* LaNiRuB2 (I-4m2, No. 119), (101) facet, B termination above Ni: r2SCAN meta-GGA work function φ 4.43 eV
* LaSe2 (P4/nmm, No. 129), (001) facet, Se termination above La: r2SCAN+rVV10 work function φ 5.11 eV
* 1T''-VTe2, (20-1) facet, 2 Te termination above Te: r2SCAN+rVV10 work function φ 5.18 eV [experimental value: VTe2 (P-3m1): work function = 4.7 eV (film, 1 layer, (001) face, 300 K, synchrotron photoemission)]
* LuAgSn (P-62m, No. 189), (10-10) facet, half a plane of LuAgSn termination above Ag: r2SCAN meta-GGA work function φ 3.89 eV
* Fe3Co4Si (I4/mmm), (101) surface, ending in Co over Si: r2SCAN meta-GGA work function φ 4.17 eV
* YMnRuSi2 (I-4m2, No. 119), (101) facet, Mn termination above Si: r2SCAN meta-GGA work function φ 4.11 eV
* CuGePS (R3m), (10-11) surface, ending in half a plane of S over Cu: r2SCAN meta-GGA work function φ 5.59 eV
* K2Hg7 (P-3m1, No. 164), (0001) facet, half a plane of Hg termination above K: r2SCAN meta-GGA work function φ 2.88 eV